Simulation summary

ScGe2SbTe5 in P3m1, +3% shear strain between [1-100] and [0001] by r²SCANh → calculated band gap 0.7 eV
La2Sc2InGa2N7 in Imm2, on the lattice of Y2Sc2InGa2N7 by LAK → calculated band gap 0.8 eV
KCdSb in P4/nmm by vdW-DF-cx → energy of formation -0.4 eV/atom
NiSn8Sb in C222 by DFT (LDA) → calculated band gap 0.0 eV
HfNBr, sheet by HSE06@PBE → calculated smallest direct gap 3.578 eV
Hg2SeTe in P3m1, +3% uniaxial strain along [11-20] by DFT-r2SCAN (remark: without LO-TO splitting) → top optical phonon 157 cm-1
L12 NbRu3 by PBE+D3(BJ) → density of states within about 0.2 eV of the Fermi level 1.099 states/eV per atom, mean Fermi velocity 4.951 10⁵ m/s
CdI2-type iron(II) iodide by DFT (LDA) → density of states within about 0.4 eV of the Fermi level 1.276 states/eV per atom, largest spin moment on one atom 3.234 μB; vs expt.: ordered moment = 3.7 μB (for Fe)
RuNbO4 in Cmmm by MACE-MPA-0 (machine-learned potential) → lowest optical phonon at the zone centre (negative if imaginary) -98.79 cm⁻¹
Li4BiCr3O8 in R-3m by PBE+U → energy of formation -2.1 eV/atom
CaNi4O8 in R-3m, -3.6% biaxial strain in the (0001) plane by DFT-PBE → volume 12 Å³/atom
Na6CSe in P-6m2 by DFT-PBEsol → volume 22 Å³/atom
HgZnSe2 in R3m by PET-OMAD-S (machine-learned potential) (remark: without LO-TO splitting) → top optical phonon 208 cm-1
GeSi3O8 in Cmmm by r²SCAN+rVV10 → mean electron mass 0.45 m_e
KO4Cl in F-43m, at 1.5 GPa by HSE06@PBE → calculated smallest direct gap 7.180 eV; vs expt.: KO4Cl (Pnma) at ambient pressure: band gap = 6.0 eV (approximate value)
VSnS2Se2 in P3m1, +0.75% biaxial strain in the (0001) plane by PBE+D3(BJ) → lattice constant a 3.559 Å, lattice constant c 11.73 Å, density 5.056 g/cm³, mean distance to the nearest neighbour 2.540 Å, shortest distance from Sn to its first shell of neighbours 2.551 Å, longest distance from Sn to its first shell of neighbours 2.554 Å